Calculated properties

- Fe₂Al₅ [P6₃/mmc]: r2SCAN average volume per atom 13.9 Å^3/atom
- K₂CePuO₆ [Fm-3m]: r2SCAN average volume per atom 15.8 Å^3/atom
- LaY₂Cu [P4mm]: r2SCAN average volume per atom 28.8 Å^3/atom
- ErPd₂Si [Pnma]: r2SCAN average volume per atom 17.1 Å^3/atom
- Pb₃O₂(TeO₃) [Cmc2₁]: r²SCAN+rVV10 average volume per atom 18.8 Å^3/atom
- Y₃ScS₆ [P2₁/m]: r2SCAN average volume per atom 22.2 Å^3/atom
- CrGeTe₆ [C2/m]: r²SCAN+rVV10 average volume per atom 29.7 Å^3/atom
- SnF₄ [Ccce]: r²SCAN+rVV10 average volume per atom 11.6 Å^3/atom [measured: SnF4 (I4/mmm): volume 13.01 Å³/atom (diffraction)]
- Ag₃CuCl₈ [C2/m]: r²SCAN+rVV10 average volume per atom 23.3 Å^3/atom
- Ni₂IrGa₃ [P4/mmm]: r2SCAN average volume per atom 12.6 Å^3/atom
- La₃Cu₄Zn₇ [C2/m]: r2SCAN average volume per atom 18.3 Å^3/atom
- YNiPt₂ [P4/mmm]: r2SCAN average volume per atom 16.3 Å^3/atom
- Mg3Rh3In2 [Pmmm]: r2SCAN average volume per atom 16.7 Å^3/atom
- Ti₅P₂Te₄ [R-3m]: r²SCAN+rVV10 average volume per atom 20.5 Å^3/atom
- Na₂CuF₅ [Imm2]: r2SCAN average volume per atom 14.6 Å^3/atom
- MgGa₆Al₃ [P2₁/m]: r2SCAN average volume per atom 17.2 Å^3/atom
- Ag3AuZn6 [P21/m]: r2SCAN average volume per atom 15.3 Å^3/atom
- Sr₂Ta₂O₅N [P4/mmm]: r2SCAN average volume per atom 13.1 Å^3/atom
- K6TaAs4 [P63mc]: r²SCAN+rVV10 average volume per atom 34.1 Å^3/atom
- PdSbSe₄ [C2/m]: r²SCAN+rVV10 average volume per atom 23.6 Å^3/atom
- ZrFe₄B₂ [P4₂/mnm]: r2SCAN average volume per atom 11.0 Å^3/atom
- NiFe₃V₂(PO₄)₆ [P1]: r²SCAN+U average volume per atom 11.7 Å^3/atom
- C₁₂H₁₄Cu₃N₁₆O₆ [P-1]: r²SCAN+rVV10 average volume per atom 10.4 Å^3/atom
- ZnGe(SO4)3 [R3c]: r2SCAN average volume per atom 12.5 Å^3/atom
- DyPtGe₂ [Immm]: r2SCAN average volume per atom 19.2 Å^3/atom [measured: volume 19.13 Å³/atom (diffraction)]
- Mn₂Si₂O₇ [Cmcm]: r²SCAN+U average volume per atom 12.1 Å^3/atom
- LaRh6Si4 [P-6m2]: r2SCAN average volume per atom 14.8 Å^3/atom
- Y₃Ni₂B₂N₃ [I4/mmm]: r2SCAN average volume per atom 12.0 Å^3/atom
- CsYb₃Se₄ [P6₃/mmc]: r²SCAN+rVV10 average volume per atom 28.3 Å^3/atom
- LiCr₅S₈ [Cm]: r2SCAN average volume per atom 18.8 Å^3/atom
- Sr₆PdAu₅ [Cmmm]: r2SCAN average volume per atom 27.2 Å^3/atom
- Ce₂AsBr₂ [P-3m1]: r²SCAN+rVV10 average volume per atom 31.4 Å^3/atom